Computed values

hcp cobalt in P63/mmc, no. 194, started as hcp by DFT (PBE) => cell length a 2.488 angstrom, lattice parameter c 4.024 angstrom, calculated density 9.072 g/cc, mean nearest-neighbor separation 2.472 angstrom, smallest separation between any cobalt atom and another atom 2.472 angstrom [experiment: a = 2.5, c = 4.06 Å (hcp), density 8.9 g/cm³ (hexagonal, 298 K)]
Zr6FeTe2 in P-62m, no. 189, +3% biaxial strain in the (0001) plane, other dimensions held by DFT (PBEsol) => density of states within about 0.2 eV of the Fermi energy 0.778 states/eV per atom
W3Mo5N8 in C2/m, no. 12, +1% uniaxial strain along [001] by DFT (PBEsol) => density of states within about 0.4 eV of the Fermi energy 0.444 states/eV per atom, E_strain 1.465 meV atom⁻¹, uniaxial normal stress (compression negative) 4.806 GPa
Cs2LiSbI6 in Fm-3m, no. 225, +0.75% biaxial strain in the (001) plane by SevenNet-0 (machine-learned potential) => V/N 45.2 Å³ per atom
AuAg2Sn3 in Fmm2, no. 42, -2% uniaxial strain along [100] by PET-OMAD-S (machine-learned potential) => E_strain 1.395 meV atom⁻¹, uniaxial normal stress (compression negative) -1.054 GPa
Lu2AsN2 in I4/mmm, at 2 GPa by r2SCAN meta-GGA => V/N 16.3 Å³ per atom
SiSn in P63mc, no. 186 by DFT (PBE) => energy relative to the Cm phase 30.39 meV atom⁻¹
WSSe in P-3m1, no. 164, +2% uniaxial strain along [11-20], other dimensions held by HSE06@PBE => calculated energy band gap 1.17 eV [experiment: WSSe (P3m1): optical gap 1.84 eV (film, 1 layer, photoluminescence band centre)]